Computed values

Calculations on Ba4Hf3PoO12 (I4/m, no. 87) with DFT-r2SCAN yield a minimum directional electron effective mass of 0.38 m0, an electron effective mass for density of states calculations of 1.42 m0, a splitting between the lowest and next conduction bands at the conduction band minimum of 0.50 eV, a closest approach in energy of the next band to the lowest conduction band in the vicinity of the CBM of 0.43 eV, an energy separation between the CBM and the opposite-spin conduction band edge of 0.00 eV and a hole effective mass in the lightest direction of 0.47 m0.
With LDA against the same mixture, we obtain for Li2TmTl5 (P4/mmm, no. 123) (compare: mixture) a LDA decomposition energy (compound minus competing-phase mixture) of 12 meV per atom.
Calculations on MgNiF4 (Cmmm, no. 65) with r²SCAN+U yield an average volume per atom of 11.0 A^3/atom.
With r²SCAN+rVV10, we obtain for CdAlSbTe (Cc) a ρ of 5.09 g/cm³, an E_compound − E_competing phases of 39 meV per atom and a cohesive energy of the solid of 2.93 eV/atom.
Calculations on Sr2AsCl (C2/c, no. 15) with DFT-r2SCAN yield a net spin moment of 0.00 μB/atom.
Calculations on cesium tetrafluoroargentate(III) (I4/mcm, no. 140) with r²SCAN+rVV10 yield a ρ of 4.50 g/cm³, an E_compound − E_competing phases of 32 meV per atom and a cohesive energy of the solid of 3.18 eV/atom.
With DFT (LDA), we obtain for In2Sb (I4/mmm, no. 139) a net spin moment of 0.00 μB/atom.
With DFT-r2SCAN, we obtain for Hf2TiSb (I-4, no. 82) (spin-unpolarized) a ρ of 10.41 g/cm³, a cohesive energy of the solid of 5.42 eV/atom and a D(E_F) of 0.617 per eV per atom.
With DFT-r2SCAN, we obtain for Ti2V3Ga3 (I4/m) a net spin moment of 0.00 μB/atom.
Calculations on LiPt2Zn (P4/mmm, no. 123) (wavelength: 633, thickness: 10) with DFT-r2SCAN yield a CIE 1976 a,b chroma of 3, a solar absorption efficiency of a flat surface of 32 %, a visible light transmittance of a film 10 nm thick of 21 %, an energy width of the hyperbolic regime of 0.00 eV and an absolute reflectance anisotropy between polarizations at 633 nm of 6 points.
Calculations on CaIr2Si2 (I4/mmm, no. 139) (wavelength: 800, thickness: 10) with DFT-PBEsol yield a CIELAB b* of 12, a CIE 1976 a,b chroma of 13, a solar absorption efficiency of a flat surface of 48 %, a visible light transmittance of a film 10 nm thick of 29 %, an energy width of the hyperbolic regime of 0.00 eV and an absolute reflectance anisotropy between polarizations at 800 nm of 19 points.
Calculations on RuPdAl2 (Fm-3m) with r²SCAN, for the best-conducting or the mean polarisation yield an energy of the first plasmon for the polarisation of highest conductivity or averaged over polarisations of 20.01 eV.
Calculations on KZr2Te3 (P-6m2, no. 187) with DFT-r2SCAN yield an average volume per atom of 29.2 A^3/atom.
Calculations on RbAlF4 (P4/mbm) with DFT-r2SCAN yield a high-frequency relative permittivity of 2.02, a frequency of the lowest-lying optic mode at the zone centre of 48 cm-1 and a highest optical phonon frequency for q → 0 including the nonanalytic term of 777 cm-1.
With DFT-PBEsol, we obtain for Ti3Mo2Zn (P-3m1, no. 164) a square-wire resistivity ρ (w = 8 nm, T = 300 K) of 58.0 μΩ·cm.
Calculations on CdZnP2S6 (R3, no. 146) with r²SCAN+rVV10 yield a heat of formation of -0.54 eV/atom.
With DFT-r2SCAN, we obtain for PrHoO2Te (I4mm) (temperature: 300) a LTC in the direction of easiest heat flow at room temperature from the phonon Boltzmann equation at the r2SCAN level of 6.17 W/mK, a directionally averaged lattice thermal conductivity κ_l at room temperature for a monoisotopic composition (Peierls–Boltzmann equation, r2SCAN) of 4.71 W/mK, a r2SCAN BTE 4ph share of heat-carrying phonon scattering at room temperature of 12 % and a phonon mean free path at 50% cumulative lattice thermal conductivity at room temperature (BTE, r2SCAN) of 7.1 nm.
Calculations on PaPtIn (F-43m, no. 216) with DFT-PBEsol yield a full-QHA α_V/3 at room temperature (PBEsol) of 8.7 10⁻⁶/K and a degree of compensation of positive thermal expansion by NTE modes at room temperature, calculated with PBEsol of 0.0 %.
Calculations on LiBaP (P-6m2, no. 187) with r²SCAN+rVV10 yield an average volume per atom of 25.1 A^3/atom.
With r²SCAN+rVV10, we obtain for ZrBrCl (Pm, no. 6) a heat of formation of -1.77 eV/atom.
Calculations on PrTiN2 (Pmmn, no. 59) with DFT-r2SCAN (remark: 4f levels left out) yield a theoretical bandgap energy of 0.00 eV.
With r²SCAN+rVV10, averaged at 300 K, we obtain for Ag2ZnTeI2 (P3m1) a direction-averaged hole mass of 1.17 m0.
With DFT-r2SCAN, we obtain for Mg2Zr2C (P-3m1) a theoretical bandgap energy of 0.00 eV.
Calculations on BaPd2Sn (P63/mmc) with DFT-PBEsol yield a resistivity ρ at 300 K of 16.3 μΩ·cm.
With a calculation of effective masses (r²SCAN on HSE06's structure, without spin-orbit coupling), we obtain for Ga5SbP4 (Cm, no. 8) a direction-averaged hole mass of 0.30 m0, an electron effective mass for density of states calculations of 0.57 m0, a minimum directional electron effective mass of 0.18 m0, a largest principal value of the conduction-band effective mass tensor of 0.76 m0, a splitting between the lowest and next conduction bands at the conduction band minimum of 0.25 eV and a m*_DOS,h of 1.42 m0.
With DFT-HSE06, we obtain for LiSr2Bi (Fm-3m) a heat of formation of -0.54 eV/atom.
With a Pourbaix diagram (r²SCAN, with tabulated energies of ions and oxides), we obtain for Mg2In (Pnma, no. 62) (pH: 7) a Pourbaix decomposition energy at pH 7 and 1.23 V of 5.81 eV/atom, a proportion of atoms other than O and H forming aqueous or gaseous species at 1.23 V and pH 7 of 67 % and a volume ratio of oxygen-containing solid products to the parent phase at pH 7 and 1.23 V of 0.9.
Calculations on geikielite (magnesium titanate) with DFT-HSE06 yield a static relative permittivity of 18.0. Experimentally, MgTiO3 (R-3) has a static permittivity of 17 (ceramic, at 1 MHz).
Calculations on cadmium cyanamide (R-3m, no. 166) with DFT-r2SCAN yield an electron effective mass for density of states calculations of 0.76 m0, a minimum directional electron effective mass of 0.68 m0, a largest principal value of the conduction-band effective mass tensor of 0.70 m0, a splitting between the lowest and next conduction bands at the conduction band minimum of 4.05 eV, a m*_DOS,h of 5.61 m0 and a hole effective mass in the lightest direction of 0.57 m0.
Calculations on titanium nitride fluoride (Pmmn, no. 59) with DFT-HSE06 yield a theoretical direct gap E_g^dir of 1.71 eV.
With r²SCAN+rVV10, we obtain for lithium thioantimonate (Pmn21, no. 31) a net spin moment of 0.00 μB/atom.
Calculations on Sc6Rh4Sn (P-6m2, no. 187) with DFT-r2SCAN yield an average volume per atom of 19.0 A^3/atom.